NiAs-type TiAs, biaxially strained by +0.8% in the (0001) plane
functional: PET-MAD-S 1.6 (machine-learned potential)
remark: without LO-TO splitting
highest zone-center phonon: 257 cm⁻¹

cubic Zr₃Ag (No. 221)
functional: DFT-PBEsol
remark: without LO-TO splitting
highest zone-center phonon: 198 cm⁻¹

trigonal Cd₃Se₂Te (No. 156), +3% biaxial strain in (0001), no Poisson relaxation
functional: DFT (LDA)
remark: without LO-TO splitting
highest zone-center phonon: 184 cm⁻¹

tetragonal CdGeP₂ (No. 115), under 2 GPa
functional: MACE-MPA-0 (machine-learned potential)
remark: without LO-TO splitting
highest zone-center phonon: 332 cm⁻¹

trigonal ordered Ge₀.₇₅Si₀.₂₅ (No. 156), shear strain of +6.75% between the [0001] and [11-20] directions
functional: DFT-PBEsol
remark: without LO-TO splitting
highest zone-center phonon: 397 cm⁻¹

wurtzite ZnS (No. 186), +2% biaxial strain in (0001), no Poisson relaxation
functional: DFT-PBE
remark: without LO-TO splitting
highest zone-center phonon: 309 cm⁻¹
experimental value: unstrained ZnS (F-43m): highest zone-centre phonon = 277 cm⁻¹ (Raman scattering at room temperature)

tetragonal ordered Sr₀.₅Ca₀.₅NbO₃ (No. 123)
functional: MACE-MPA-0 (machine-learned potential)
remark: without LO-TO splitting
highest zone-center phonon: 653 cm⁻¹

rhombohedral ordered PbS₀.₅Se₀.₅ (No. 166), under 4.5 GPa
functional: DFT-PBEsol
remark: without LO-TO splitting
highest zone-center phonon: 209 cm⁻¹

CdHgZnTe3 (Imm2)
functional: DFT-PBEsol
remark: without LO-TO splitting
highest zone-center phonon: 172 cm⁻¹

tetragonal ThIr₂Si₂ (No. 129), biaxially strained by +3% in the (001) plane
functional: DFT-PBEsol
remark: without LO-TO splitting
highest zone-center phonon: 433 cm⁻¹

TiN, biaxially strained by +0.75% in the (110) plane
functional: GFN1-xTB (tight binding)
remark: without LO-TO splitting
highest zone-center phonon: 281 cm⁻¹

cubic TmHg (No. 221)
functional: DFT (r2SCAN)
remark: without LO-TO splitting
highest zone-center phonon: 86 cm⁻¹

AgCuO (Cmme), -1% uniaxial strain along [001]
functional: DFT-PBEsol
remark: without LO-TO splitting
highest zone-center phonon: 677 cm⁻¹

Sr3MgNb2O9 (P-3m1), on the lattice of Ba3MgNb2O9
functional: DFT-PBE
remark: without LO-TO splitting
highest zone-center phonon: 764 cm⁻¹

orthorhombic ordered Hg₀.₅Zn₀.₅S₀.₅Se₀.₅ (No. 25)
functional: DFT-PBE
remark: without LO-TO splitting
highest zone-center phonon: 248 cm⁻¹

cubic LiMg₂Pt (No. 225), biaxially strained by +1% in the (001) plane
functional: DFT-PBEsol
remark: without LO-TO splitting
highest zone-center phonon: 366 cm⁻¹

rhombohedral MgSnCSe (No. 160)
functional: DFT-PBEsol
remark: without LO-TO splitting
highest zone-center phonon: 641 cm⁻¹

trigonal ordered Sn₀.₂Si₀.₈C (No. 156), biaxially strained by +1.5% in the (11-20) plane
functional: DFT-PBE
remark: without LO-TO splitting
highest zone-center phonon: 871 cm⁻¹

rock-salt CrN
functional: DFT-PBEsol
remark: not the ground state; without LO-TO splitting
highest zone-center phonon: 287 cm⁻¹
experimental value: CrN (Fm-3m): highest zone-centre phonon = 403 cm⁻¹ (film, 300 K, far-infrared ellipsometry)

hexagonal MnNi (No. 187)
functional: MACE-MPA-0 (machine-learned potential)
remark: not the ground state; without LO-TO splitting
highest zone-center phonon: 247 cm⁻¹

Ge5SiN8 (I-4)
functional: DFT (r2SCAN)
remark: without LO-TO splitting
highest zone-center phonon: 887 cm⁻¹

trigonal ordered Hg₀.₅Zn₀.₅S₀.₅Te₀.₅ (No. 156), under 6 GPa
functional: Stillinger-Weber (force field)
remark: without LO-TO splitting
highest zone-center phonon: 443 cm⁻¹

PtTe₂, atomically thin sheet, under an in-plane biaxial strain of +1%
functional: DFT-PBEsol
remark: without LO-TO splitting
highest zone-center phonon: 180 cm⁻¹

wurtzite InP (No. 186), +1.6% strain along the [1-100] axis, no transverse cell relaxation
functional: Vashishta (force field)
remark: without LO-TO splitting
highest zone-center phonon: 350 cm⁻¹
experimental value: unstrained InP (zincblende, F-43m): highest zone-centre phonon = 308.2 cm⁻¹ (4.2 K, quoted from earlier work)

β1-Ni₃Si, biaxially strained by +2% in the (001) plane
functional: DFT-PBEsol
remark: without LO-TO splitting
highest zone-center phonon: 332 cm⁻¹

monoclinic ordered AlP₀.₅As₀.₂₅Sb₀.₂₅ (No. 8)
functional: GFN1-xTB (tight binding)
remark: without LO-TO splitting
highest zone-center phonon: 415 cm⁻¹

monoclinic ordered W₀.₂₅Mo₀.₇₅S₁.₂₅Se₀.₇₅ (No. 6), shear strain of +2.25% between the [010] and [001] directions
functional: PBE+D3(BJ)
remark: without LO-TO splitting
highest zone-center phonon: 448 cm⁻¹

YScAlN3 (Imm2)
functional: SevenNet-0 (machine-learned potential)
remark: without LO-TO splitting
highest zone-center phonon: 601 cm⁻¹

rhombohedral GaInO₃ (No. 148)
functional: DFT-PBEsol
remark: without LO-TO splitting
highest zone-center phonon: 633 cm⁻¹

cubic ordered Mg₀.₅Cd₀.₅Ti₂O₄ (No. 216)
functional: MACE-MPA-0 (machine-learned potential)
remark: without LO-TO splitting
highest zone-center phonon: 607 cm⁻¹

orthorhombic Ge₂ZrNbO₆ (No. 25)
functional: DFT-PBEsol
remark: without LO-TO splitting
highest zone-center phonon: 731 cm⁻¹

rhombohedral Ga₅B₂N₇ (No. 160)
functional: PET-OMat-S (machine-learned potential)
remark: without LO-TO splitting
highest zone-center phonon: 1133 cm⁻¹